Calculated properties

Task: estimate the r2SCAN+rVV10 result for monoclinic WHfTe₄ (space group Cm, No. 8).
Answer: a-axis length 14.61 angstrom, b 3.582 angstrom, lattice parameter c 6.739 angstrom, density ρ 8.913 g/cm3, mean nearest-neighbor separation 2.776 angstrom and ∠(a, c) of the conventional cell 112.7 °

Task: estimate the r²SCAN result for an I atom occupying a Se lattice site (site 2 of 3) in hexagonal Y₃CuSiSe₇ (space group P6₃, No. 173) (sublattice concentration 1/14).
Answer: a-axis length 10.43 angstrom, lattice parameter c 6.029 angstrom, avg. dopant–NN distance 2.563 angstrom and ΔV/V (per-atom volumes) 2.101 %

Task: estimate the r²SCAN result for monoclinic strontium orthosilicate.
Answer: a-axis length 5.674 angstrom, b 7.089 angstrom, lattice parameter c 11.01 angstrom and ∠(a, c) of the conventional cell 117.8 °
In the lab, it shows a = 5.661, b = 7.081 Å (298 K, synchrotron powder X-ray diffraction, on the paper's own axes).

Task: estimate the r²SCAN result for a Sc atom occupying a Ca lattice site in rhombohedral calcium tin oxide (CaSnO₃) (space group R3̄, No. 148) (sublattice concentration 1/14).
Answer: a-axis length 5.516 angstrom, lattice parameter c 15.17 angstrom, doped-site bond distance d_avg, averaged over the 6 nearest neighbours 2.190 angstrom and ΔV/V (per-atom volumes) -0.351 %

Task: estimate the r²SCAN result for trigonal Co₃Ni₂Cu₅ (space group P3m1, No. 156).
Answer: a-axis length 2.491 angstrom and lattice parameter c 20.56 angstrom

Task: estimate the r²SCAN result for hexagonal Ir₂B₃ (space group P6₃/mmc, No. 194).
Answer: a-axis length 3.112 angstrom, lattice parameter c 12.11 angstrom, density ρ 13.63 g/cm3, mean nearest-neighbor separation 2.125 angstrom and shortest interatomic contact 2.033 angstrom

Q: What does r²SCAN give for Cd substituting for In in MgLaAgIn (space group F-43m) (1 in 8)?
A: The a-axis length is 7.361 angstrom, the doped-site bond distance d_avg, averaged over the 8 nearest neighbours is 3.183 angstrom and the ΔV/V (per-atom volumes) is -0.225 %.

Task: estimate the r²SCAN result for Au substituting for Ni in Nb5Ni4P4 (space group P-1) (1 in 8).
Answer: a-axis length 3.536 angstrom, b 7.349 angstrom, lattice parameter c 7.256 angstrom, doped-site bond distance d_avg, averaged over the 3 nearest neighbours 2.413 angstrom and ΔV/V (per-atom volumes) 2.570 %